First-principles data

Within r2SCAN, monoclinic KC₃O₄N₃ [C2/m] is found to have a cell volume per atom of 12.6 Å³ per atom. As measured, KC3O4N3 (C2/m) has a volume of 12.27 Å³/atom (93 K, diffraction). the tetragonal LaPdAg₂ (001) surface [I4/mmm] was studied in r2SCAN, where its work function equals 3.60 eV. Within r2SCAN+U, tetragonal Li₂CeMnO₄ [I4̄m2] is found to have a maximum atomic magnetic moment μ_max of 4.18 Bohr magnetons, a μ_0M_s of 0.00 T and a min(E_non-FM) − E_FM of -33 meV per magnetic atom. monoclinic MgHg₂Cd₂Te₅ [C2] was studied in DD-r2SCANH with spin-orbit coupling, where its lowest direct band-to-band transition energy minus band gap in DD-r2SCANH equals 0.00 eV. orthorhombic AgTe₅ [Cmcm] was studied in r2SCAN+D4, where its energy barrier for interlayer sliding equals 7.85 meV/Å² and its sliding barrier ΔE_slide (larger value if there are two inequivalent gaps) equals 7.85 meV/Å². Ca3Pd2Ga9 [Immm] was studied in r2SCAN+rVV10, where its cell volume per atom equals 18.2 Å³ per atom. Within HSE06, rhombohedral La₂CoMn₆Rh₇O₂₄ [R3̄] is found to have a volumetric mass density of 7.11 g/cm^3 and a decomposition energy (negative if stable) of 17 meV per atom. Within r2SCAN+rVV10, Zn3BeSe4 [I-42m] is found to have a cell volume per atom of 20.9 Å³ per atom.